* Lu₂CuAl₃ (Cm): r²SCAN ρ 7.197 g/cm3, mean nearest-neighbour distance 2.680 angstrom, unit-cell edge length a 10.14 angstrom, unit-cell parameter b 4.387 angstrom, unit cell dimension c 6.871 angstrom, β (conventional cell) 131.7 degrees
* Cu₃AsS₄ (P-43m), +0.8% biaxial strain in the (001) plane: r²SCAN ρ 4.470 g/cm3, mean nearest-neighbour distance 2.278 angstrom, min. S–1NN distance 2.274 angstrom, first-shell S bond distance (max.) 2.303 angstrom, strain perpendicular to the (001) plane -1.005 % [experimental value: unstrained Cu3AsS4 (enargite, Pmn21): density 4.45 g/cm³ (natural mineral)]
* Sc4Se3SCl4 (Fmm2): HSE06+D3 ρ 3.280 g/cm3, mean nearest-neighbour distance 2.550 angstrom, unit-cell edge length a 7.458 angstrom, unit-cell parameter b 10.58 angstrom, unit cell dimension c 15.16 angstrom, S–neighbour distance averaged over the 4 closest atoms 2.594 angstrom
* Y₄Pd₃PtBi₄ (P-43m): PBEsol ρ 9.705 g/cm3, mean nearest-neighbour distance 2.861 angstrom, unit-cell edge length a 6.633 angstrom, average Y-site bond length (4 nearest neighbors) 2.872 angstrom
* AgSn (P4/nmm): PBEsol ρ 8.880 g/cm3, mean nearest-neighbour distance 2.911 angstrom, unit-cell edge length a 3.181 angstrom, unit cell dimension c 8.374 angstrom, average Sn-site bond length (12 nearest neighbors) 3.232 angstrom
* Mg₆ZnSe₃Te₄ (R3m): HSE06 ρ 3.811 g/cm3, mean nearest-neighbour distance 2.639 angstrom, unit-cell edge length a 4.380 angstrom, unit cell dimension c 75.41 angstrom, average Zn-site bond length (4 nearest neighbors) 2.629 angstrom
* Nb6Cr (C2/m): r²SCAN ρ 8.455 g/cm3, mean nearest-neighbour distance 2.729 angstrom, unit-cell edge length a 10.24 angstrom, unit-cell parameter b 3.236 angstrom, unit cell dimension c 7.323 angstrom, β (conventional cell) 99.30 degrees
* RbAgZrF6 (P312): r²SCAN ρ 3.664 g/cm3, mean nearest-neighbour distance 2.160 angstrom, unit-cell edge length a 6.107 angstrom, unit cell dimension c 5.592 angstrom, average Ag-site bond length (6 nearest neighbors) 2.466 angstrom
* MgLuNi₂P₂ (P-3m1): r²SCAN ρ 6.879 g/cm3, mean nearest-neighbour distance 2.402 angstrom, unit-cell edge length a 3.790 angstrom, unit cell dimension c 7.348 angstrom, average Lu-site bond length (14 nearest neighbors) 3.007 angstrom
* Ba₃Mg₃Pd₃Zn₂Cd (Cm): r²SCAN ρ 5.340 g/cm3, mean nearest-neighbour distance 2.810 angstrom, unit-cell edge length a 8.122 angstrom, unit-cell parameter b 14.07 angstrom, unit cell dimension c 6.303 angstrom, β (conventional cell) 115.3 degrees
* SrRu₂As₂ (I4/mmm): r²SCAN ρ 7.352 g/cm3, mean nearest-neighbour distance 2.606 angstrom, unit-cell edge length a 4.168 angstrom, unit cell dimension c 11.43 angstrom, average Ru-site bond length (4 nearest neighbors) 2.414 angstrom [experimental value: a = 4.171, c = 11.184 Å (ThCr2Si2-type tetragonal, powder XRD)]
* CdMg₂S₂Se (R3m): r²SCAN ρ 3.408 g/cm3, mean nearest-neighbour distance 2.501 angstrom, unit-cell edge length a 4.115 angstrom, unit cell dimension c 30.32 angstrom, average Mg-site bond length (4 nearest neighbors) 2.493 angstrom
* NiSn (Pmmn): PBEsol ρ 9.058 g/cm3, mean nearest-neighbour distance 2.509 angstrom, unit-cell edge length a 3.519 angstrom, unit-cell parameter b 3.553 angstrom, unit cell dimension c 5.201 angstrom, average Sn-site bond length (6 nearest neighbors) 2.622 angstrom
* LuCuGa (P6₃/mmc): r²SCAN ρ 9.545 g/cm3, mean nearest-neighbour distance 2.642 angstrom, unit-cell edge length a 4.272 angstrom, unit cell dimension c 6.785 angstrom, average Ga-site bond length (10 nearest neighbors) 2.875 angstrom
* Ni₂Ga₂Ge (P-3m1): r²SCAN ρ 8.000 g/cm3, mean nearest-neighbour distance 2.417 angstrom, unit-cell edge length a 4.011 angstrom, unit cell dimension c 4.908 angstrom, average Ga-site bond length (8 nearest neighbors) 2.574 angstrom
* tin monoxide (SnO) (P6₃mc): r²SCAN+rVV10 ρ 6.750 g/cm3, mean nearest-neighbour distance 2.208 angstrom, unit-cell edge length a 3.628 angstrom, unit cell dimension c 11.63 angstrom, average O-site bond length (3 nearest neighbors) 2.212 angstrom [experimental value: SnO (cubic or tetragonal): density 6.446 g/cm³]
* NbPdGe (P-62m): PBEsol ρ 9.659 g/cm3, mean nearest-neighbour distance 2.553 angstrom, unit-cell edge length a 6.520 angstrom, unit cell dimension c 3.809 angstrom, average Nb-site bond length (11 nearest neighbors) 2.866 angstrom
* RhNiIn₂ (Fm-3m): r²SCAN ρ 10.21 g/cm3, mean nearest-neighbour distance 2.744 angstrom, unit-cell edge length a 6.337 angstrom, average In-site bond length (8 nearest neighbors) 2.744 angstrom
* Rb₂MgCdF₆ (Fm-3m): r²SCAN ρ 4.643 g/cm3, mean nearest-neighbour distance 2.215 angstrom, unit-cell edge length a 8.449 angstrom, average Cd-site bond length (6 nearest neighbors) 2.234 angstrom
* NbVC (P4/nmm): r²SCAN ρ 7.075 g/cm3, mean nearest-neighbour distance 2.054 angstrom, unit-cell edge length a 3.167 angstrom, unit cell dimension c 7.296 angstrom, average first-shell bond length around the V site 1.992 angstrom
* Ga₄TeS₃Se₂ (Cm): HSE06 ρ 3.993 g/cm3, mean nearest-neighbour distance 2.351 angstrom, unit-cell edge length a 12.61 angstrom, unit-cell parameter b 7.094 angstrom, unit cell dimension c 7.069 angstrom, β (conventional cell) 119.6 degrees
* Al₂SSe₂ (I4₁md): r²SCAN ρ 2.961 g/cm3, mean nearest-neighbour distance 2.290 angstrom, unit-cell edge length a 6.983 angstrom, unit cell dimension c 11.22 angstrom, average Al-site bond length (4 nearest neighbors) 2.378 angstrom
* WVGeSi₃ (Amm2): r²SCAN ρ 8.056 g/cm3, mean nearest-neighbour distance 2.576 angstrom, unit-cell edge length a 4.531 angstrom, unit-cell parameter b 4.532 angstrom, unit cell dimension c 7.864 angstrom, average V-site bond length (10 nearest neighbors) 2.610 angstrom
* Cd₃HgSeTe₃ (R3m): HSE06 ρ 6.150 g/cm3, mean nearest-neighbour distance 2.775 angstrom, unit-cell edge length a 4.570 angstrom, unit cell dimension c 44.76 angstrom, average Hg-site bond length (4 nearest neighbors) 2.784 angstrom
* PbCl2F (I4/mmm): HSE06 ρ 3.779 g/cm3, mean nearest-neighbour distance 2.344 angstrom, unit-cell edge length a 7.623 angstrom, unit cell dimension c 8.987 angstrom, nearest-neighbor distance averaged over F atoms 2.129 angstrom, nearest-neighbor distance averaged over Cl atoms 2.501 angstrom
* ScZr₂Ge₆ (P6/mmm): r²SCAN ρ 6.425 g/cm3, mean nearest-neighbour distance 2.673 angstrom, unit-cell edge length a 7.479 angstrom, unit cell dimension c 3.538 angstrom, average Ge-site bond length (3 nearest neighbors) 2.493 angstrom
* SbAs₂P₉ (P1): rVV10 ρ 3.484 g/cm3, mean nearest-neighbour distance 2.336 angstrom, unit-cell edge length a 5.739 angstrom, unit-cell parameter b 6.721 angstrom, unit cell dimension c 7.128 angstrom, As–neighbour distance averaged over the 3 closest atoms 2.444 angstrom
* Ga₂Al₂PN₃ (P3m1): r²SCAN ρ 4.241 g/cm3, mean nearest-neighbour distance 1.978 angstrom, unit-cell edge length a 3.308 angstrom, unit cell dimension c 11.01 angstrom, average N-site bond length (4 nearest neighbors) 1.979 angstrom
* In₂SbS (P4/mmm): r²SCAN ρ 6.298 g/cm3, mean nearest-neighbour distance 2.912 angstrom, unit-cell edge length a 4.166 angstrom, unit cell dimension c 5.824 angstrom, average S-site bond length (6 nearest neighbors) 2.935 angstrom
* La₂AgCu (Amm2): r²SCAN ρ 6.918 g/cm3, mean nearest-neighbour distance 2.960 angstrom, unit-cell edge length a 4.779 angstrom, unit-cell parameter b 4.088 angstrom, unit cell dimension c 11.04 angstrom, average Ag-site bond length (9 nearest neighbors) 3.114 angstrom
* CaAs₂O₆ (C2/m): PBEsol ρ 3.553 g/cm3, unit-cell parameter b 3.871 angstrom, average As-site bond length (5 nearest neighbors) 1.822 angstrom
* Ba₂Rh₂Al (R-3m): r²SCAN ρ 5.157 g/cm3, mean nearest-neighbour distance 2.813 angstrom, unit-cell edge length a 4.337 angstrom, unit cell dimension c 30.09 angstrom, average Al-site bond length (6 nearest neighbors) 2.573 angstrom